{"formula": "Ge3Si3N8", "sg": "P-6, hexagonal", "case": "-2% (0001) biaxial strain", "xc": "GLLB-SC", "theoretical band gap E_g [eV]": 5.41}
{"formula": "GaSbTe3", "sg": "C2/m", "xc": "PBE+D3(BJ)", "ΔE_f [eV atom⁻¹]": -0.09}
{"formula": "body-centered tetragonal Sn", "sg": "I4/mmm, tetragonal", "case": "+1.2% (110) biaxial strain", "lab value": "unstrained Sn (I4/mmm): volume = 29.51 Å³/atom (diffraction)", "xc": "PET-OMat-S (machine-learned potential)", "atomic volume [Å³/atom]": 28.0}
{"formula": "zincblende MgTe", "xc": "PET-OMAD-S (machine-learned potential)", "B_0 [GPa]": 40}
{"formula": "SrZnSeTe", "sg": "R3m", "xc": "HSE06@PBE", "theoretical band gap E_g [eV]": 1.75}
{"formula": "HgBa2Ca2Fe3O8", "sg": "P4/mmm", "xc": "PET-OMat-S (machine-learned potential)", "softest optical mode frequency at q = 0 (negative if unstable) [cm-1]": -34.58}
{"formula": "L12 Pt3Zn", "sg": "Pm-3m", "xc": "RPBE", "ΔE_f [eV atom⁻¹]": -0.32}
{"formula": "ZrPb4Ge5", "sg": "I-4, tetragonal", "xc": "DFT (r2SCAN)", "ΔE_f [eV atom⁻¹]": 0.26}